LiIn5O8 (F-43m) / r2SCAN+rVV10 / K0: 135 GPa
SrGaAsO (P63mc) / DFT (r2SCAN) (remark: no self-trapped carrier was found) / self-trapped hole (STH) binding energy: 0.00 eV
LaP7 (P21/c) / hybrid DFT (HSE06) / calculated direct band gap: 1.56 eV
Co2NbGa (Fm-3m) / DFT (r2SCAN) / current spin polarization P (majority minus minority): 100 % / lowest Drude plasma frequency in any crystal direction: 3.07 eV / largest principal plasma frequency: 3.07 eV / ρλ: 25.7 10⁻¹⁶ Ω m² / best-axis resistivity scaling figure of merit ρ0 × λ: 25.7 10⁻¹⁶ Ω m² / resistivity scaling figure of merit ρ0 × λ (worst axis): 25.7 10⁻¹⁶ Ω m²
Hg5TeSe4 (P3m1) / r2SCAN+rVV10 / net spin moment: 0.00 Bohr magnetons per atom
CaMg2Pt (Cmcm) / r2SCAN+rVV10 / K0: 54 GPa
michenerite (BiPdTe) / r2SCAN+rVV10 / formation energy from the elements: -0.36 eV/atom
MgSb2O6 (P-31m) / hybrid DFT (HSE06) / net spin moment: 0.00 Bohr magnetons per atom
TiGa4C4 (P-3m1) / DFT-PBEsol / net spin moment: 0.00 Bohr magnetons per atom
C3O2S2F4 (P21/c) / r2SCAN+rVV10 / mean atomic volume: 14.6 A^3/atom
Ni3Si4 (Pnma) / DFT (r2SCAN) / mass per unit volume: 5.52 g/cm3 / E_compound − E_competing phases: 110 meV/atom / cohesive energy per atom: 4.97 eV/atom / electronic density of states at the Fermi level N(EF): 0.30 per eV per atom
trigonal Bi2Ge2Te5 / r2SCAN+rVV10 / mean atomic volume: 31.1 A^3/atom
V2AlC MAX phase (P63/mmc) / DFT-PBEsol / K0: 184 GPa [experimental value: bulk modulus 201 GPa (powder, synchrotron X-ray diffraction in diamond-anvil cell)]
cubic Y2O3 (Ia-3), no spin / r2SCAN+rVV10 / formation energy from the elements: -3.92 eV/atom [experimental value: Y2O3 (Ia-3): formation enthalpy -1906.7 kJ/mol, or -3.9523 eV/atom]
MgHgSe2 (Pmn21), neutral Se vacancy, Se-rich / r2SCAN+rVV10 / E_form: 1.91 eV
hexagonal ZnTiO3 / a search for hops corrected in HSE06 (with a learned potential, which alone relaxed some or all structures) / lowest barrier to long-range interstitial H migration with the HSE06 hybrid functional: 0.693 eV